Calculated properties

Formula & Space group & Case & measured & Theory & Remark & Result \\
\hline
tetragonal IrPd$_3$ & I4/mmm, #139 & - & - & DFT (PBEsol) & - & average DOS within approximately ±0.2 eV of the Fermi level 1.633 states/eV per atom; Fermi velocity averaged over the Fermi surface 2.715 10⁵ m/s; direction-averaged Drude plasma frequency 5.480 eV; in-plane Drude plasma frequency 6.084 eV; Drude plasma frequency for light polarized along c 4.008 eV; (ρλ)_avg over directions 6.227 10⁻¹⁶ Ω m² \\
monoclinic selenium & C2/m, #12 & external pressure of 4 GPa & Se (P21/c) at ambient pressure: volume 30.13 Å³/atom (diffraction) & vdW-DF2 & - & volume per atom 26.3 Å³ per atom \\
Cu3Al2GaS6 & C2/m & - & - & HSE06 hybrid DFT & - & highest Γ-point phonon frequency of the simulation cell 457.0 cm⁻¹; energy of mixing ΔE$_{mix}$ (reference states: CuGaS$_2$ and CuAlS$_2$, both in space group R$\bar{3}$m) 1.284 meV per atom \\
hexagonal CaPtCu$_4$ & P$\bar{6}$m2, #187 & - & - & SCAN & - & volume per atom 15.1 Å³ per atom \\
ScTi & P-6m2 & 3 + 3 superlattice & - & r2SCAN meta-GGA & doubtful & direction-averaged Drude plasma frequency 2.732 eV; in-plane Drude plasma frequency 2.930 eV; Drude plasma frequency for light polarized along c 2.286 eV; (ρλ)_avg over directions 18.71 10⁻¹⁶ Ω m²; ρλ figure of merit for basal-plane transport 16.68 10⁻¹⁶ Ω m²; ρ$_0$ × λ (∥ c) 24.77 10⁻¹⁶ Ω m² \\
ScSbO4 & Cmmm & -0.8% uniaxial strain along [010] & - & HSE06 hybrid DFT & - & computed lowest direct band-gap energy E$_{dir}$ 3.370 eV \\
orthorhombic bismuth oxysulfide & Pnnm, #58 & external pressure of 12 GPa & Bi2O2S (Pnnm): a = 3.874 Å (X-ray diffraction, on the paper's own axes) & r2SCAN meta-GGA & - & unit cell dimension a 3.728 Å; unit-cell parameter b 11.51 Å; unit-cell parameter c 3.728 Å; mass per unit volume 10.01 g/cm3; avg. NN distance r$_{NN}$ 2.423 Å; minimum first-shell coordination distance d$_{min}$ of S 3.087 Å \\
tetragonal GaBN$_2$ & P$\bar{4}$m2, #115 & - & - & DFT-LDA & doubtful: it includes the strain energy of another functional's geometry & energy of mixing ΔE$_{mix}$ (reference states: GaN and BN, both in space group F$\bar{4}$3m) 328.7 meV per atom \\
rhombohedral ordered GaP$_{0.4}$As$_{0.4}$Sb$_{0.2}$ & R3m, #160 & - & - & evGW@r2SCAN & - & computed lowest direct band-gap energy E$_{dir}$ 0.904 eV \\
rhombohedral SrPtGe$_2$ & R$\bar{3}$m, #166 & - & - & MACE-MPA-0 (machine-learned potential) & - & volume per atom 22.3 Å³ per atom \\
tetragonal NaBa$_4$CuC$_2$O$_{10}$ & I$\bar{4}$2m, #121 & external pressure of 12 GPa & - & r2SCAN meta-GGA & without LO-TO splitting & ω$_{max}$(Γ) 1495 cm⁻¹ \\
rhombohedral Rh$_4$SiP & R$\bar{3}$m, #166 & - & - & HSE06 hybrid DFT & - & K$_0$ 247 GPa \\